Q: What does DFT-HSE06 give for Rb3InS3 (C2/m)?
A: The computed least direct gap is 3.46 eV and the computed band gap with spin-orbit coupling is 3.41 eV.

Task: estimate the DFT-HSE06 result for pyrite-type PdN2.
Answer: computed least direct gap 0.20 eV, computed band gap with spin-orbit coupling 0.18 eV and computed least direct gap with spin-orbit coupling 0.18 eV

Task: estimate the DFT-HSE06 result for NiNCl2 (No. 12).
Answer: computed least direct gap 4.94 eV

Task: estimate the DFT-HSE06 result for KBa3US6 (No. 167).
Answer: computed least direct gap 2.73 eV

Q: What does GW (G0W0 from r²SCAN) give for Sr2TiO3F2 (No. 129)?
A: The computed least direct gap is 5.40 eV, the quasiparticle weight at valence top is 0.75, the quasiparticle weight at conduction bottom is 0.76, the computed band gap with spin-orbit coupling is 4.66 eV and the computed least direct gap with spin-orbit coupling is 5.38 eV.
As measured, it has a band gap of 3.36 eV (powder, 295 K, diffuse reflectance).

Q: What does DFT-HSE06 give for Yb2RuOsO6 (No. 12)?
A: The computed least direct gap is 0.51 eV.

Task: estimate the DFT-HSE06 result for RbInPaCl6 (No. 163).
Answer: computed least direct gap 3.27 eV

Q: What does DFT-HSE06 give for C12H17Cl3N2Pd (No. 2)?
A: The computed least direct gap is 3.96 eV and the computed band gap with spin-orbit coupling is 3.87 eV.

Task: estimate the DFT-r2SCAN result for Sr2CaNpN4 (No. 42).
Answer: computed least direct gap 1.43 eV and computed band gap with spin-orbit coupling 0.97 eV

Q: What does DFT-HSE06 give for NaY(SO4)2 (No. 11)?
A: The computed least direct gap is 7.55 eV and the computed band gap with spin-orbit coupling is 7.40 eV.

Task: estimate the GW (G0W0 from r²SCAN) result for tetradymite-type Bi2Te2Se (No. 166).
Answer: computed least direct gap 0.76 eV, quasiparticle weight at valence top 0.76 and quasiparticle weight at conduction bottom 0.78
When it is measured, the band gap is 0.3 eV.

Q: What does DFT-HSE06 give for C23H32N4 (No. 1)?
A: The computed least direct gap is 3.27 eV and the computed band gap with spin-orbit coupling is 3.24 eV.